{"formula": "SeTe", "sg": "C2/m", "case": "+2% biaxial strain in the (001) plane", "xc": "r2SCAN+D3(BJ)", "a-axis lattice constant [Å]": 6.082, "unit cell dimension b [Å]": 9.017, "unit-cell parameter c [Å]": 4.755, "ρ [g/cm³]": 5.589, "average distance from each atom to its closest neighbor [Å]": 2.584, "shortest bond length from Te to its first coordination sphere [Å]": 2.837}
{"formula": "Pd3Fe7", "sg": "C2/m", "xc": "HSE03", "calculated energy band gap [eV]": 0.0}
{"formula": "GeHfO3", "sg": "R3m", "xc": "vdW-DF-cx", "formation energy per atom [eV/atom]": -2.6}
{"formula": "gadolinium iodide (GdI3)", "case": "freestanding sheet", "xc": "PBEsol", "conduction band minimum below the vacuum level [eV]": 4.9}
{"formula": "copper(II) selenide (CuSe)", "sg": "I4/m", "measured": "CuSe (P63/mmc): volume = 19.31 Å³/atom (diffraction)", "xc": "N12", "average volume per atom [A^3/atom]": 20}
{"formula": "Co2CuAl4", "sg": "C2/m", "xc": "LDA", "N(E) within ~0.2 eV of E_F [states/eV per atom]": 0.676, "spin polarization P close to the Fermi level [%]": -44.57, "largest on-site spin moment [Bohr magnetons]": 0.766}
{"formula": "ruthenium tetroxide (RuO4)", "sg": "C2/c", "case": "-2% biaxial strain in the (001) plane", "xc": "rev-vdW-DF2", "average volume per atom [A^3/atom]": 15}
{"formula": "Y6Ir4AgAu", "sg": "I4/mmm", "xc": "r2SCAN", "formation energy per atom [eV/atom]": -0.8}
{"formula": "K2CdTiO4", "sg": "I-4", "xc": "vdW-DF-C09", "remark": "doubtful", "direction-averaged hole mass m_h (harmonic mean) [m₀]": 5.990}
{"formula": "InAl3N2As2", "sg": "R3m", "xc": "GAM", "average volume per atom [A^3/atom]": 18}
{"formula": "Tl2CdPbS4", "sg": "P4/nbm", "xc": "r2SCAN", "remark": "doubtful: the gap is so narrow that the bands may be inverted", "electron band mass [m₀]": 0.33}
{"formula": "Ag", "sg": "Im-3m", "case": "+3.6% uniaxial strain along [001]", "measured": "unstrained Ag (Fm-3m): volume = 16.87 Å³/atom (diffraction)", "xc": "EAM (force field)", "average volume per atom [A^3/atom]": 17}
{"formula": "CaTaNO2", "sg": "P4mm", "xc": "SCAN", "remark": "doubtful", "direction-averaged hole mass m_h (harmonic mean) [m₀]": 0.776}
{"formula": "La2Lu2Ge2O", "sg": "I4/mmm", "xc": "PBEsol", "N(E) within ~0.2 eV of E_F [states/eV per atom]": 0.966, "VRH shear modulus G [GPa]": 46.68, "Hill Young's modulus E_H [GPa]": 118.0, "elastic modulus C11 [GPa]": 168.2, "elastic modulus C12 [GPa]": 58.42, "elastic modulus C13 [GPa]": 37.77}
{"formula": "vanadium ditelluride (VTe2)", "sg": "R3m", "case": "at 1.5 GPa", "xc": "r2SCAN+D3(BJ)", "total magnetic moment per atom [μB per atom]": 0.3}
{"formula": "Zn4Cu3", "sg": "I4/mmm", "case": "+3% uniaxial strain along [110], other dimensions held", "xc": "PBEsol", "N(E) within ~0.2 eV of E_F [states/eV per atom]": 0.230, "elastic strain energy [meV/atom]": 7.623, "stress along the uniaxial loading direction (positive for tension) [GPa]": 6.221}
{"formula": "Mo2SSe2Te", "sg": "P3m1", "xc": "r2SCAN+rVV10", "a-axis lattice constant [Å]": 3.329, "unit-cell parameter c [Å]": 13.18, "ρ [g/cm³]": 6.688, "average distance from each atom to its closest neighbor [Å]": 2.527, "shortest bond length from Se to its first coordination sphere [Å]": 2.524, "maximum first-shell bond length around selenium [Å]": 2.545}
{"formula": "higher manganese silicide Mn4Si7", "case": "+1.6% uniaxial strain along [001]", "measured": "unstrained Mn4Si7 (P-4c2): volume = 12.12 Å³/atom (diffraction)", "xc": "PET-OMAD-S (machine-learned potential)", "average volume per atom [A^3/atom]": 12}
{"formula": "BaPd2S4", "sg": "P2_1/m", "case": "+1.6% biaxial strain in the (001) plane, other dimensions held", "xc": "GLLB-SC", "calculated energy band gap [eV]": 1.7}
{"formula": "LiSbS", "sg": "P2_1/m", "xc": "vdW-DF2", "formation energy per atom [eV/atom]": -0.9}
{"formula": "CuPtCo2O4", "sg": "P2/c", "case": "at 4 GPa", "xc": "r2SCAN", "maximum first-shell bond length around copper [Å]": 1.913, "volume change [%]": -1.758}
{"formula": "GeSiC", "sg": "Ima2", "case": "at 1.5 GPa", "xc": "PET-OMat-S (machine-learned potential)", "average volume per atom [A^3/atom]": 14}
{"formula": "CoPd5", "sg": "Cmmm", "case": "at 5 GPa", "xc": "r2SCAN", "total magnetic moment per atom [μB per atom]": 0.6}
{"formula": "Cu2HgSiSeS2Te", "sg": "Cm", "case": "+2% uniaxial strain along [001]", "xc": "SevenNet-l3i5 (machine-learned potential)", "average volume per atom [A^3/atom]": 23}
{"formula": "Rb2CrCl2Br2", "sg": "I4/mmm", "case": "spins alternating (110) planes", "xc": "r2SCAN", "calculated energy band gap [eV]": 0.4}
{"formula": "Cu3CS4", "sg": "I-42m", "case": "-1% uniaxial strain along [001]", "xc": "r2SCAN", "mean transverse strain ε_trans [%]": 0.382}
{"formula": "Cd3MnTe4", "sg": "R3m", "case": "spins alternating (0001) planes", "xc": "r2SCAN", "total magnetic moment per atom [μB per atom]": 0.0}
{"formula": "La9Co2NiBi3", "sg": "P-3m1", "xc": "r2SCAN", "average volume per atom [A^3/atom]": 31}
{"formula": "Be2Si2P3Sb", "sg": "C2", "xc": "LDA", "calculated minimum direct energy gap [eV]": 0.669}
{"formula": "TaV3Co4Ge4", "sg": "Cm", "xc": "r2SCAN", "formation energy per atom [eV/atom]": -0.3}
{"formula": "Al5CoPd3Pt", "sg": "Pmm2", "xc": "HSE06", "N(E) within ~0.2 eV of E_F [states/eV per atom]": 0.251, "spin polarization P close to the Fermi level [%]": -4.62, "largest on-site spin moment [Bohr magnetons]": 1.590}
{"formula": "C6H3Cl2NO2", "sg": "P2_1/m", "case": "at 6 GPa", "xc": "GW (G0W0 from r2SCAN)", "calculated minimum direct energy gap [eV]": 4.370}